How well do first-principles methods describe WP2 (C2/m)?

Highest zone-center phonon (calculated without LO-TO splitting)
- calculated, PET-OMAD-S (machine-learned potential): 471 cm⁻¹
- calculated, PET-OMat-S (machine-learned potential): 460.1 cm⁻¹
- calculated, GGA-PBEsol: 489.6 cm⁻¹
- calculated, r²SCAN: 482.3 cm⁻¹
- calculated, PET-MAD-S 1.6 (machine-learned potential): 436.8 cm⁻¹
- expt.: 508 cm⁻¹ (single crystal, Raman scattering)

Volume
- calculated, LDA: 14.22 Å³/atom
- calculated, GGA-PBE: 14.85 Å³/atom
- calculated, CHGNet 0.3.0 (machine-learned potential): 14.92 Å³/atom
- calculated, r²SCAN: 14.7 Å³/atom
- calculated, PET-OMat-S (machine-learned potential): 14.92 Å³/atom
- calculated, PET-OMAD-S (machine-learned potential): 14.48 Å³/atom
- calculated, rev-vdW-DF2: 14.78 Å³/atom
- calculated, HSEsol: 14.2 Å³/atom
- calculated, BEEF-vdW: 14.83 Å³/atom
- calculated, r2SCAN+SOC: 14.7 Å³/atom
- calculated, SevenNet-0 (machine-learned potential): 14.88 Å³/atom
- calculated, HSE: 14.45 Å³/atom
- calculated, SevenNet-l3i5 (machine-learned potential): 14.84 Å³/atom
- calculated, GGA-PBEsol: 14.44 Å³/atom
- expt.: 14.60 Å³/atom (diffraction)

Density
- calculated, GGA-PBE: 9.162 g/cm³
- calculated, r²SCAN: 9.252 g/cm³
- calculated, GGA-PBEsol: 9.42 g/cm³
- calculated, r2SCANh: 9.35 g/cm³
- expt.: 9.3 g/cm³ (α)